[G0W0+BSE] zirconium titanate (ZrTiO4) (C2, No. 5), -1.5% biaxial strain in the (001) plane: E_b (lowest direct exciton) = 0.488 eV, lowest bright exciton energy = 3.997 eV, n(589 nm) with excitonic effects = 2.337; vs observed: ZrTiO4 (Pbcn): refractive index = 2.2 (film, at 500 nm)
[PBEsol+SOC] MnAu4 (I4/m, No. 87): net magnetization = 0.8 μ_B/atom; vs observed: saturation moment per atom = 0.83 μB (macroscopic magnetization)
[DFT (r2SCAN)] VPd2Ag (P4/mmm, No. 123): DOS near E_F (about ±0.2 eV) = 0.843 states/eV per atom, Fermi-surface average of v_F = 3.943 10⁵ m/s, isotropically averaged Drude plasma energy = 5.527 eV, Drude plasma frequency for light polarized in the basal plane = 5.903 eV, c-axis Drude plasma frequency = 4.685 eV, (ρλ)_avg over directions = 8.133 10⁻¹⁶ Ω m²
[DFT (PBEsol)] Ca2ZnO3 (Pnma, No. 62): ΔE_f = -2.5 eV per atom
[PET-OMAD-S (machine-learned potential)] Ga3NPAs (Imm2), on the lattice of Al3NPAs (remark: without LO-TO splitting): top zone-centre optical mode = 463 cm-1
[DFT (r2SCAN)] RbLaIn2Cl6 (R3, No. 146), +1.6% biaxial strain in the (10-10) plane, other dimensions held (remark: without LO-TO splitting): top zone-centre optical mode = 240 cm-1
[MGGAC] Ti2FeIr2CuGa2 (P-4m2): DOS near E_F (about ±0.2 eV) = 0.357 states/eV per atom
[PET-OMat-S (machine-learned potential)] IrPt2Fe (Pmmm) (remark: not the ground state): VRH shear modulus G = 91.86 GPa, E_VRH = 240.3 GPa, Poisson's ratio from the Hill-averaged bulk and shear moduli = 0.308, speed of sound (longitudinal, polycrystalline) = 4.270 km s⁻¹, isotropic aggregate V_S = 2.249 km s⁻¹, Debye temperature Θ_D from the average sound velocity = 306.4 K
[r2SCAN-L] rhodium (Rh) (P6_3/mmc, No. 194): V/N = 14 Å3/atom; vs observed: Rh (Fm-3m): volume = 13.75 Å³/atom (diffraction)
[DFT (PBEsol)] La3BiS3 (C2/m, No. 12) (remark: without LO-TO splitting): top zone-centre optical mode = 307 cm-1
[PET-OMat-S (machine-learned potential)] AgCu2Ti (I-4m2): ΔE_f = 0.0 eV per atom
[AM05] LaHf2Cd3In6 (C2/m, No. 12), on the lattice of LaHf2Zn3In6: DOS near E_F (about ±0.4 eV) = 0.358 states/eV per atom
[DFT (r2SCAN)] Sr2NbO4 (I4/mmm, No. 139), at 10 GPa: lowest Γ-point phonon frequency excluding acoustic modes (imaginary reported as negative) = 115.1 cm-1
[hybrid DFT (HSE06)] Pd2CuSn4 (R-3m, No. 166) (remark: without LO-TO splitting): top zone-centre optical mode = 210 cm-1
[SCAN+rVV10] YTeI (Pmmn, No. 59): V/N = 38 Å3/atom
[HSE12+SOC] Ba2ZnGe (Fm-3m): V/N = 34 Å3/atom